{"compound": "kesterite ZnCu2SiS4", "space_group": "I-4", "method": "HSE06", "theoretical minimum direct band gap [eV]": 2.978, "harmonic average of the effective mass of holes over crystal directions [m_e]": 1.160, "shear modulus (VRH average) [GPa]": 36.15, "E_VRH [GPa]": 94.03, "elastic stiffness c11 [GPa]": 108.9, "elastic stiffness c12 [GPa]": 60.00, "experiment": "ZnCu2SiS4 (wurtz-stannite, Pmn21): smallest direct gap 3.32 eV (300 K)"}
{"compound": "Al2In3B3P8", "space_group": "P222", "system": "-1% (010) biaxial strain", "method": "M08-HX", "theoretical minimum direct band gap [eV]": 3.030}
{"compound": "La4Ti3O12", "space_group": "R-3", "method": "PBEsol", "theoretical minimum direct band gap [eV]": 2.990, "experiment": "band gap 3.9 eV (powder, diffuse reflectance)"}
{"compound": "Sn2SeTe", "system": "two-dimensional structure, biaxially strained in plane by -1.2%", "method": "HSE12", "theoretical minimum direct band gap [eV]": 0.829}
{"compound": "In7P4As3", "space_group": "R3m", "system": "R3m-type order, 14% pairs of dissimilar atoms", "method": "HSE06", "theoretical minimum direct band gap [eV]": 0.820, "relative energy taking the R3m atomic ordering with 29% unlike-species pairs as zero [meV/atom]": -0.127}
{"compound": "GeSe2", "space_group": "I-42d", "system": "+0.8% biaxial strain in the (001) plane", "method": "GW (G₀W₀@HSE06)", "theoretical minimum direct band gap [eV]": 3.433, "experiment": "unstrained GeSe2 (P21/c): band gap 2.5 eV (crystalline)"}
{"compound": "SrTaNO2", "space_group": "Pmc21", "method": "LC-ωPBE", "theoretical minimum direct band gap [eV]": 7.354, "median photon energy of the optical transitions [eV]": 13.92, "experiment": "SrTaNO2 (alloy, I4/mcm): band gap 2.11 eV"}
{"compound": "BaPd2Te4", "space_group": "P21/m", "method": "PBEsol", "theoretical minimum direct band gap [eV]": 0.410}
{"compound": "SnSrBaO4", "space_group": "Cmc2_1", "method": "r2SCAN0", "theoretical minimum direct band gap [eV]": 5.704}
{"compound": "AsSe2", "space_group": "C2/m", "method": "HSE06+D3", "theoretical minimum direct band gap [eV]": 1.751}
{"compound": "Sr2GeO2S2", "space_group": "C2/m", "method": "PBEsol", "theoretical minimum direct band gap [eV]": 2.267}
{"compound": "InNaSbH", "space_group": "P6_3mc", "method": "HSE06", "theoretical minimum direct band gap [eV]": 1.489}